Task: estimate the DFT-PBEsol result for an isolated sheet of GeSe (germanium selenide) (uniaxial Δa/a$_{0}$ = +1.2%, with a the shortest lattice vector).
Answer: a-axis lattice constant 3.991 Å, b-axis length 4.012 Å, mean NN distance 2.500 Å, z$_{max}$ − z$_{min}$ of the atomic positions 2.651 Å, min. Ge–1NN distance 2.500 Å and longest Ge–neighbour distance in the first coordination sphere 2.689 Å

Task: estimate the rev-vdW-DF2 result for tetradymite-type Bi2SeTe2 (R-3m).
Answer: a-axis lattice constant 4.331 Å, length of lattice vector c 30.26 Å, ρ 7.623 g/cm3 and mean NN distance 3.076 Å
Measurements on it find a = 4.281, c = 29.922 Å (powder X-ray diffraction) and a density of 7.5 g/cm³ (kawazulite).

Q: What does DFT-PBE give for PbSrF$_{4}$ (R$\bar{3}$m, #166)?
A: The a-axis lattice constant is 4.197 Å, the length of lattice vector c is 20.51 Å, the ρ is 5.903 g/cm3, the mean NN distance is 2.549 Å, the min. Sr–1NN distance is 2.532 Å and the longest Sr–neighbour distance in the first coordination sphere is 2.558 Å.

Task: estimate the DFT-PBEsol result for ReVNb$_{2}$ (P2/m, #10).
Answer: a-axis lattice constant 2.755 Å, b-axis length 4.424 Å, length of lattice vector c 5.178 Å, ρ 11.32 g/cm3, mean NN distance 2.695 Å and conventional unit cell angle β 100.6 degrees

Q: What does DFT-r2SCAN give for Sn4Ge9Si3 (P3m1)?
A: The a-axis lattice constant is 4.135 Å, the length of lattice vector c is 27.19 Å, the ρ is 5.003 g/cm3 and the mean NN distance is 2.486 Å.

Task: estimate the PBE+D3(BJ) result for MoTaAs$_{2}$I$_{2}$ (Cm, #8) (+2% uniaxial deformation along [010]).
Answer: a-axis lattice constant 12.80 Å, b-axis length 3.559 Å, length of lattice vector c 6.035 Å, ρ 8.316 g/cm3, mean NN distance 2.628 Å and min. Mo–1NN distance 2.547 Å

Task: estimate the DFT-PBEsol result for YNbO4 (P-4m2).
Answer: a-axis lattice constant 3.555 Å, length of lattice vector c 5.346 Å, ρ 6.041 g/cm3, mean NN distance 2.088 Å, min. O–1NN distance 2.013 Å and longest O–neighbour distance in the first coordination sphere 2.562 Å
As measured, YNbO4 (β-fergusonite, C2/c) has a density of 5.57 g/cm³ (calculated from cell).

Q: What does PBE+D3(BJ) give for Ga$_{5}$InSe$_{4}$S$_{2}$ (Cm, #8) (under biaxial strain of +1.2% in the (100) plane)?
A: The a-axis lattice constant is 16.00 Å, the b-axis length is 3.811 Å, the length of lattice vector c is 11.96 Å, the ρ is 4.736 g/cm3, the mean NN distance is 2.435 Å and the min. In–1NN distance is 2.520 Å.

Task: estimate the PBE+D3(BJ) result for TiSeTe (P$\bar{3}$m1, #164).
Answer: a-axis lattice constant 3.565 Å, length of lattice vector c 12.82 Å, ρ 5.989 g/cm3, mean NN distance 2.622 Å, min. Te–1NN distance 2.794 Å and longest Te–neighbour distance in the first coordination sphere 2.794 Å
In the lab, TiSeTe (CdI2 type, P-3m1) shows a density of 5.79 g/cm³ (X-ray diffraction).

Q: What does PBE+U give for MnLi$_{3}$B$_{2}$O$_{6}$ (P2$_{1}$/c, #14)?
A: The a-axis lattice constant is 4.687 Å, the b-axis length is 5.800 Å, the length of lattice vector c is 9.501 Å and the conventional unit cell angle β is 118.4 degrees.

Q: What does DFT-PBEsol give for FeB-type TiSi (Pnma)?
A: The a-axis lattice constant is 6.455 Å, the b-axis length is 3.621 Å, the length of lattice vector c is 4.963 Å, the ρ is 4.349 g/cm3, the mean NN distance is 2.467 Å and the min. Si–1NN distance is 2.391 Å.
As measured, TiSi (Pnma) has a = 6.55, b = 3.64, c = 4.99 Å (published cell of synthetic TiSi, on the paper's own axes) and a density of 4.21 g/cm³ (X-ray).

Task: estimate the DFT-PBEsol result for PdCuAuAl (F-43m) (at 5 GPa).
Answer: a-axis lattice constant 6.094 Å, ρ 11.56 g/cm3, mean NN distance 2.639 Å and mean distance d$_{avg}$ of the 8 nearest atoms from the Al site 2.639 Å

Task: estimate the DFT-r2SCAN result for ordered CdSe$_{0.5}$Te$_{0.5}$ (P3m1, #156).
Answer: a-axis lattice constant 4.488 Å, length of lattice vector c 7.344 Å, ρ 5.592 g/cm3, mean NN distance 2.706 Å and minimum distance from Cd to any other atom 2.659 Å

Task: estimate the DFT-PBEsol result for SrTiO$_{3}$ (strontium titanate) (R3m, #160).
Answer: a-axis lattice constant 5.511 Å, length of lattice vector c 6.755 Å, ρ 5.144 g/cm3 and mean NN distance 2.070 Å
In the lab, SrTiO3 (Pm-3m) shows a density of 5.12 g/cm³ (293 K).

Q: What does DFT-PBE give for Sn$_{2}$Ag$_{3}$Li$_{3}$ (Pmm2, #25) (under biaxial strain of -4.5% in the (001) plane)?
A: The a-axis lattice constant is 4.563 Å, the b-axis length is 5.859 Å, the length of lattice vector c is 5.263 Å, the ρ is 6.867 g/cm3, the mean NN distance is 2.808 Å and the min. Li–1NN distance is 2.778 Å.

Task: estimate the PBE+U result for FeTl$_{2}$F$_{5}$ (C2/c, #15).
Answer: a-axis lattice constant 12.05 Å, b-axis length 6.550 Å, length of lattice vector c 8.078 Å and conventional unit cell angle β 109.6 degrees

Task: estimate the PBE+U result for Fe$_{5}$BeO$_{8}$ (F$\bar{4}$3m, #216).
Answer: a-axis lattice constant 8.299 Å

Task: estimate the DFT-r2SCAN result for AlIn$_{2}$ScN$_{4}$ (C2/m, #12).
Answer: a-axis lattice constant 10.51 Å, b-axis length 3.175 Å, length of lattice vector c 5.505 Å, ρ 6.567 g/cm3, mean NN distance 2.178 Å and conventional unit cell angle β 100.1 degrees

Q: What does DFT-PBEsol give for ordered Mg$_{0.25}$Zn$_{0.75}$O (P3m1, #156) (under biaxial strain of -1.2% in the (11$\bar{2}$0) plane)?
A: The a-axis lattice constant is 3.233 Å, the length of lattice vector c is 20.48 Å, the ρ is 5.032 g/cm3, the mean NN distance is 1.966 Å, the min. Zn–1NN distance is 1.968 Å and the longest Zn–neighbour distance in the first coordination sphere is 1.982 Å.

Task: estimate the DFT-PBEsol result for RbMg2AsSe (I-4m2) (-1.5% biaxial strain in the (001) plane).
Answer: a-axis lattice constant 4.597 Å, length of lattice vector c 14.70 Å, ρ 3.078 g/cm3, mean NN distance 2.658 Å, min. Rb–1NN distance 3.251 Å and longest Rb–neighbour distance in the first coordination sphere 3.251 Å

Q: What does DFT-r2SCAN give for Mo2Ru3 (P-3m1) (at 2.5 GPa)?
A: The a-axis lattice constant is 2.723 Å, the length of lattice vector c is 22.40 Å, the ρ is 11.43 g/cm3, the mean NN distance is 2.666 Å, the min. Mo–1NN distance is 2.691 Å and the longest Mo–neighbour distance in the first coordination sphere is 2.935 Å.

Q: What does DFT (LDA) give for AlGa$_{2}$N$_{3}$ (P3m1, #156) (-1.2% uniaxial deformation along [11$\bar{2}$0])?
A: The a-axis lattice constant is 3.130 Å, the length of lattice vector c is 15.28 Å, the ρ is 5.385 g/cm3, the mean NN distance is 1.898 Å, the min. Ga–1NN distance is 1.911 Å and the longest Ga–neighbour distance in the first coordination sphere is 1.940 Å.

Task: estimate the DFT-PBE result for ordered Ge$_{0.9375}$Si$_{0.0625}$ (P3m1, #156) (under biaxial strain of -1.2% in the (0001) plane).
Answer: a-axis lattice constant 4.010 Å, length of lattice vector c 26.72 Å, ρ 4.986 g/cm3, mean NN distance 2.465 Å, min. Si–1NN distance 2.448 Å and longest Si–neighbour distance in the first coordination sphere 2.449 Å

Q: What does DFT-PBE give for Sn$_{3}$PbS$_{4}$ (R$\bar{3}$m, #166) (P = 1.5 GPa)?
A: The a-axis lattice constant is 4.125 Å, the length of lattice vector c is 40.43 Å, the ρ is 5.781 g/cm3, the mean NN distance is 2.908 Å, the min. Pb–1NN distance is 2.966 Å and the longest Pb–neighbour distance in the first coordination sphere is 2.966 Å.